| Formula | Space group | Case | experimental value | Functional | Computed band-gap energy [eV] |
|---|---|---|---|---|---|
| ScBN₂ | P3m1, #156 | at the lattice parameters of AlBN₂ | - | LDA | 1.86 |
| ScInN₂ | R-3m, #166 | - | - | HSEsol+SOC | 3.01 |
| fcc germanium | - | at a pressure of 1.5 GPa | - | GFN1-xTB (tight binding) | 0.00 |
| GaI₃O₉ | P6₃, #173 | - | band gap 3.94 eV (powder, optical measurement) | HSE06@PBE | 4.67 |
| InBiS₂ | P-6m2, #187 | at a pressure of 1.5 GPa | - | AM05 | 0.00 |
| MoSnS₂Se₂ | P3m1, #156 | at the lattice parameters of ZrSnS₂Se₂ | - | PBEsol | 0.00 |
| TiTaNiAl₉ | Fmm2, #42 | at the lattice parameters of TiTaNbAl₉ | - | revTPSS | 0.00 |
| sodium thiophosphate | P-42₁c, #114 | at a pressure of 3 GPa | Na3PS4 (P-421c) at ambient pressure: band gap 4.05 eV (powder, UV-vis diffuse reflectance) | AM05 | 1.94 |
| hexagonal lanthanum oxide | - | - | band gap 6.0 eV (approximate) | PBE+SOC | 3.82 |
| magnesium zirconate | Cm, #8 | (001) plane strained biaxially by -2.4% | - | HSE06@PBE | 4.78 |
| nickel cobalt sulfide | Fd-3m, #227 | ε_[110] = +1.6%, uniaxial | unstrained NiCo2S4 (spinel, Fd-3m): band gap 0 eV (metallic, no gap) | optB88-vdW | 0.00 |
| silicon carbide | Imm2, #44 | - | SiC (phase not stated): band gap 3.26 eV | rev-vdW-DF2 | 0.00 |
| SiGeO₄ | Cmmm, #65 | - | - | GW (G₀W₀@PBE) | 5.05 |
| AgIn | P-6m2 | +2% uniaxial strain along [11-20] | - | LDA | 0.00 |
| GaSc3O6 | R3 | - | - | WC | 4.26 |
| HfSnSe₄ | P-3m1, #164 | at a pressure of 1.5 GPa | - | HSE06 | 0.70 |
| rutile germanium dioxide | P4₂/mnm, #136 | at a pressure of 4.5 GPa | GeO2 (rutile, P42/mnm) at ambient pressure: band gap 4.68 eV | PBE | 1.36 |
| MgZnCl₄ | P-4m2, #115 | - | - | LDA | 3.86 |
| TiRuO₃ | R3c, #161 | - | - | PBE | 0.47 |
| Zn₄GeSiO₈ | I-4, #82 | - | - | HSE03 | 3.81 |
| InAlO₃ | P6₃/mmc, #194 | (0001) plane strained biaxially by -1.5% | - | r2SCAN | 3.17 |
| lithium bismuthate | R-3c, #167 | - | LiBiO3 (Pccn): optical gap 1.7 eV (diffuse reflectance) | PBE | 0.55 |
| InAlAsSb | R3m | - | - | PBE0 | 1.30 |
| zinc-blende cadmium sulfide | F-43m, #216 | - | band gap 2.42 eV (sphalerite, 298 K) | PBE | 1.10 |
| magnesium oxide | Fm-3m, #225 | - | band gap 7.6 eV | GW (G₀W₀@PBE) | 7.31 |
| InGaTe3 | P63/mmc | - | - | PBE+D3(BJ) | 0.00 |
| yttrium oxide | R-3c, #167 | (0001) plane strained biaxially by +1.5% | unstrained Y2O3 (Ia-3): band gap 5.6 eV (approximate) | HSE06@PBE | 5.89 |
| TiSi₅N₈ | I-4, #82 | - | - | LDA | 2.73 |
| Sb₅As₃ | R3m, #160 | - | - | PBE | 0.00 |
| La₃YO₆ | Cm, #8 | (001) plane strained biaxially by +2% | - | PBEsol | 3.84 |
| SnGe₃Te₄ | C2/m, #12 | ε_[100] = -3.6%, uniaxial | - | PBEsol | 0.00 |
| SnSiC₂ | P6₃mc, #186 | (0001) plane strained biaxially by -0.8% | - | GW (G₀W₀@PBE) | 1.63 |